| compound | space group | case | observed | theory | remark | result |
|---|---|---|---|---|---|---|
| IrGa | R-3m, No. 166 | - | - | PBEsol | - | electronic DOS in a window of about ±0.2 eV centered on the Fermi energy 0.595 states/eV per atom; mean Fermi speed 6.413 10⁵ m/s; ΔE (vs. Pnma phase) 13.46 meV per atom |
| WGe2 | I4/mmm, No. 139 | under biaxial strain of +3.6% in the (001) plane, other dimensions fixed | - | r2SCAN | - | electronic DOS in a window of about ±0.2 eV centered on the Fermi energy 0.206 states/eV per atom; mean Fermi speed 4.133 10⁵ m/s; energy difference ΔE with respect to the unstrained lattice 51.87 meV per atom; average of the two in-plane principal stresses (tension taken as positive) 13.99 GPa |
| PtB | Cmcm, No. 63 | - | - | MN15-L | - | electronic DOS in a window of about ±0.2 eV centered on the Fermi energy 0.328 states/eV per atom; mean Fermi speed 6.148 10⁵ m/s |
| SrAg6As2 | P4/mmm, No. 123 | - | - | vdW-DF2 | - | electronic DOS in a window of about ±0.2 eV centered on the Fermi energy 0.317 states/eV per atom |
| PtZn8 | I4/mmm, No. 139 | - | - | PBEsol | - | electronic DOS in a window of about ±0.2 eV centered on the Fermi energy 0.251 states/eV per atom |
| Ta3Sb | Pm-3n, No. 223 | - | - | LDA | doubtful: the average over energy may be far from the value at the Fermi level itself, and can even change the other way | electronic DOS in a window of about ±0.2 eV centered on the Fermi energy 0.386 states/eV per atom |
| Sn5SiC4 | Cm | at 8 GPa | - | r2SCAN | - | electronic DOS in a window of about ±0.2 eV centered on the Fermi energy 0.302 states/eV per atom |
| WSe2 | P-3m1, No. 164 | external pressure of 8 GPa | - | OFR2 | - | electronic DOS in a window of about ±0.2 eV centered on the Fermi energy 0.395 states/eV per atom; mean Fermi speed 4.541 10⁵ m/s |
| Pt5Ag | P4/mmm, No. 123 | (100) biaxial strain, ε = +0.8% | - | PBEsol | - | electronic DOS in a window of about ±0.2 eV centered on the Fermi energy 1.431 states/eV per atom; energy difference ΔE with respect to the unstrained lattice 2.162 meV per atom; average of the two in-plane principal stresses (tension taken as positive) 2.818 GPa |
| CaAuAs | P-6m2, No. 187 | - | - | r2SCAN | - | electronic DOS in a window of about ±0.2 eV centered on the Fermi energy 0.232 states/eV per atom; mean Fermi speed 4.460 10⁵ m/s |
| CoPt3 | P4/mmm, No. 123 | - | CoPt3 (Pm-3m): ordered moment 1.64 μB (for Co, polarized neutron diffraction) | WC | - | electronic DOS in a window of about ±0.2 eV centered on the Fermi energy 1.138 states/eV per atom; mean Fermi speed 3.782 10⁵ m/s; DOS spin polarization near EF -17.58 %; highest spin moment of any atom 1.954 μ_B; orbital moment of the most magnetic element 0.064 μ_B |
| NaZn4As3 | R-3m, No. 166 | +1.6% strain along the [11-20] axis, no transverse cell relaxation | - | WC | - | electronic DOS in a window of about ±0.2 eV centered on the Fermi energy 0.024 states/eV per atom |
| Y2MnPt3Si4 | P-4m2 | - | - | LDA+SOC | - | electronic DOS in a window of about ±0.2 eV centered on the Fermi energy 0.508 states/eV per atom |
| D022 VAl3 | I4/mmm | -1% biaxial strain in the (110) plane | - | WC | - | electronic DOS in a window of about ±0.2 eV centered on the Fermi energy 0.247 states/eV per atom; mean Fermi speed 2.005 10⁵ m/s; energy difference ΔE with respect to the unstrained lattice 2.901 meV per atom; average of the two in-plane principal stresses (tension taken as positive) -3.428 GPa |
| In2BiSe | R-3m, No. 166 | - | - | rMS-RPBEl | doubtful | electronic DOS in a window of about ±0.2 eV centered on the Fermi energy 0.384 states/eV per atom |
| SrMgLiSi2 | P42/mmc | - | - | PBEsol | - | electronic DOS in a window of about ±0.2 eV centered on the Fermi energy 0.245 states/eV per atom; G_VRH 38.64 GPa; Young's modulus E in the Hill approximation 92.10 GPa; elastic stiffness coefficient c11 86.13 GPa; elastic stiffness coefficient c12 32.19 GPa; elastic stiffness coefficient c13 28.36 GPa |
| ordered Sn0.5Ge1.5Pb3 | Imm2, No. 44 | - | - | MS0 | - | electronic DOS in a window of about ±0.2 eV centered on the Fermi energy 0.202 states/eV per atom |
| Pt | R-3m | -2% biaxial strain in the (0001) plane | - | HSE06 | - | electronic DOS in a window of about ±0.2 eV centered on the Fermi energy 0.961 states/eV per atom; mean Fermi speed 6.616 10⁵ m/s; energy difference ΔE with respect to the unstrained lattice 20.09 meV per atom; average of the two in-plane principal stresses (tension taken as positive) -11.58 GPa |
| PdCo3GeSi3 | R3, No. 146 | external pressure of 10 GPa | - | rSCAN | - | electronic DOS in a window of about ±0.2 eV centered on the Fermi energy 0.407 states/eV per atom |
| Ti2Ta2W2C3 | C2/m | - | - | optB88-vdW | doubtful | electronic DOS in a window of about ±0.2 eV centered on the Fermi energy 0.327 states/eV per atom |
| La6C2BiSb | Fm-3m, No. 225 | - | - | LAK | - | electronic DOS in a window of about ±0.2 eV centered on the Fermi energy 0.683 states/eV per atom |
| FePd | Pm-3m, No. 221 | - | - | PBEsol | not the ground state | electronic DOS in a window of about ±0.2 eV centered on the Fermi energy 1.473 states/eV per atom; mean Fermi speed 2.786 10⁵ m/s; DOS spin polarization near EF -83.10 %; elastic stiffness coefficient c11 124.2 GPa; elastic stiffness coefficient c12 211.5 GPa; elastic stiffness coefficient c44 84.58 GPa |
| BaCdBiBr | P4/nmm, No. 129 | - | - | TASK | - | electronic DOS in a window of about ±0.2 eV centered on the Fermi energy 0.096 states/eV per atom |
| Zr3GaC | Cmcm, No. 63 | - | - | TM | - | electronic DOS in a window of about ±0.2 eV centered on the Fermi energy 0.693 states/eV per atom |
| TaSn2S2Se4 | C2/m, No. 12 | shear strain of +1.5% between the [010] and [100] directions | - | HSE06+D3(BJ) | - | electronic DOS in a window of about ±0.2 eV centered on the Fermi energy 0.106 states/eV per atom |
| V2InO6 | C2/m, No. 12 | - | - | r2SCAN | - | electronic DOS in a window of about ±0.2 eV centered on the Fermi energy 0.248 states/eV per atom; DOS spin polarization near EF 100 %; highest spin moment of any atom 0.544 μ_B |
| NiCu | C2, No. 5 | - | - | PBEsol | - | electronic DOS in a window of about ±0.2 eV centered on the Fermi energy 1.119 states/eV per atom; highest spin moment of any atom 0.221 μ_B |
| La2V2Si3 | C2/m | - | - | PBEsol | - | electronic DOS in a window of about ±0.2 eV centered on the Fermi energy 0.952 states/eV per atom |
| Nb3B4 | Immm, No. 71 | - | - | MS0 | - | electronic DOS in a window of about ±0.2 eV centered on the Fermi energy 0.289 states/eV per atom |
| MgHf4N5 | I4/m, No. 87 | under uniaxial strain of +1.5% in the [001] direction | - | WC | - | electronic DOS in a window of about ±0.2 eV centered on the Fermi energy 0.208 states/eV per atom |
| W2Co3PtNi2 | Pmm2, No. 25 | under uniaxial strain of -0.75% in the [001] direction | - | PBEsol | - | electronic DOS in a window of about ±0.2 eV centered on the Fermi energy 0.797 states/eV per atom; energy difference ΔE with respect to the unstrained lattice 0.630 meV per atom; σ_uniaxial (tensile > 0) -2.059 GPa |
| MgHf2C | R3m | on the lattice of MgTi2C | - | WC | - | electronic DOS in a window of about ±0.2 eV centered on the Fermi energy 0.683 states/eV per atom; mean Fermi speed 2.913 10⁵ m/s |